{"compound": "intermetallic MgAgIn", "space_group": "P6̄m2", "method": "r2SCAN meta-GGA", "heat of formation [eV atom⁻¹]": -0.10}
{"compound": "calcium zinc oxysulfide (CaZnOS)", "space_group": "P6₃mc", "method": "GW (G0W0@r2SCAN)", "theoretical minimum direct energy gap [eV]": 4.56, "spectral weight of the quasiparticle peak at the VBM": 0.79, "Z(CBM)": 0.82, "theoretical band gap including spin-orbit coupling [eV]": 4.54, "theoretical minimum direct band gap with spin-orbit coupling [eV]": 4.54, "expt.": "band gap 3.7 eV (experimental value quoted from Sambrook et al. 2007), band gap 3.7 eV (hexagonal)"}
{"compound": "cesium barium lead antimonide (Cs₂BaPbSb₂)", "space_group": "Pmc2₁", "method": "r2SCAN+rVV10", "average Bader volume of Cs [Å³]": 40.5, "average Bader volume of Ba [Å³]": 31.5, "average Bader volume of Pb [Å³]": 37.4, "average Bader volume of Sb [Å³]": 52.0}
{"compound": "Sr2GaAl7", "space_group": "P-4m2", "method": "r2SCAN meta-GGA", "reflectance at 450 nm [%]": 65, "reflectance at 550 nm [%]": 60, "reflectance at 633 nm [%]": 59, "reflectance at 650 nm [%]": 59}
{"compound": "ordered ZrSiSe₀.₅S₀.₅", "space_group": "P4mm", "method": "r2SCAN meta-GGA", "theoretical band gap [eV]": 0.00}
{"compound": "cesium zinc scandium bromide (CsZn₂ScBr₈)", "space_group": "R3̄", "method": "r2SCAN+rVV10", "in-plane (ab) electron effective mass [m_0]": 2.1}
{"compound": "thallium chromium sulfide (Tl₃CrS₃)", "space_group": "P2₁/m", "method": "r2SCAN+rVV10", "effective mass of electrons [m_0]": 0.31}
{"compound": "AgInP2Se6", "space_group": "P-31c", "method": "r2SCAN+rVV10 shifted to the HSE06 gap", "theoretical absorption edge offset above Eg [eV]": 0.65, "energy at which direct absorption first reaches 10 per micrometre [eV]": 2.86, "direct absorption coefficient at 589 nm [per μm]": 1.0, "theoretical maximum power conversion efficiency of a 0.5 μm thick solar cell from direct absorption [%]": 15.4}